Rb2Cr2Ni2O7 [P-31m] | r2SCAN meta-GGA | net spin moment 0.00 Bohr magnetons per atom
CuAlCr4S8 [F-43m] | DFT-LDA | net spin moment 0.85 Bohr magnetons per atom
Sc2Co3As4 [I4/mmm] | DFT (PBE) | net spin moment 0.00 Bohr magnetons per atom
MoFe2B4 [Immm], +2.25% biaxial strain in the (100) plane | DFT-LDA | net spin moment 0.20 Bohr magnetons per atom
Ni2HfTiO6 [R3], -1.6% biaxial strain in the (0001) plane | LDA+U | net spin moment 0.40 Bohr magnetons per atom
VZr [Pm-3m] | r2SCAN meta-GGA | net spin moment 0.00 Bohr magnetons per atom
Y2FeAlO6 [Fm-3m] | DFT-LDA | net spin moment 0.10 Bohr magnetons per atom
CsCl-type CoSi [Pm-3m] | r2SCAN meta-GGA (remark: doubtful) | net spin moment 0.46 Bohr magnetons per atom
V7FeAg4O16 [Pm] | PBE+U | net spin moment 0.54 Bohr magnetons per atom
Gd4PtGa12 [Im-3m] | PBE+U | net spin moment 0.00 Bohr magnetons per atom
cubic CuRh2O4, -1.5% uniaxial strain along [110] | AM05 | net spin moment 0.07 Bohr magnetons per atom
Ba2ZrMoO6 [Fm-3m] | DFT-LDA | net spin moment 0.00 Bohr magnetons per atom
RbCuAlN2 [P-4m2], +1% biaxial strain in the (001) plane | DFT (PBEsol) | net spin moment 0.10 Bohr magnetons per atom
NbTiO4 [I-4m2] | DFT (PBE) | net spin moment 0.10 Bohr magnetons per atom
La2TiFeO6 [R-3] | DFT (PBEsol) | net spin moment 0.40 Bohr magnetons per atom
Cr2Te3 [R-3] | WC | net spin moment 1.21 Bohr magnetons per atom; vs measured: CrTe1.5 (alloy, P-31c): saturation moment per atom = 0.72 μB (5 K, magnetisation isotherm)
MnTe (manganese telluride) [P63/mmc], +1.2% biaxial strain in the (0001) plane | DFT (PBEsol) | net spin moment 0.00 Bohr magnetons per atom
CaCuF4 [I4/mcm], on the lattice of CaFeF4 | DFT (PBEsol) | net spin moment 0.17 Bohr magnetons per atom
FeB-type manganese monoboride | DFT-LDA | net spin moment 0.79 Bohr magnetons per atom; vs measured: saturation moment per atom = 0.96 μB
Hf3Co2Cu2Sn4 [C2/m] | DFT (PBE) | net spin moment 0.06 Bohr magnetons per atom
FePt3 [P4/mmm], at 6 GPa | PW91 | net spin moment 0.00 Bohr magnetons per atom; vs measured: FePt3 (disordered, Fm-3m) at ambient pressure: saturation moment per atom = 1 μB (disordered by plastic deformation, 24.9 at.% Fe)
Fe [Im-3m], -1.6% biaxial strain in the (001) plane | DFT-LDA | net spin moment 1.95 Bohr magnetons per atom; vs measured: unstrained Fe (bcc, Im-3m): saturation moment per atom = 2.2 μB
FeCo4Ni3 [P3m1] | DFT (PBEsol) | net spin moment 1.33 Bohr magnetons per atom
Co3BAsO7 [Cm] | r2SCAN meta-GGA | net spin moment 0.00 Bohr magnetons per atom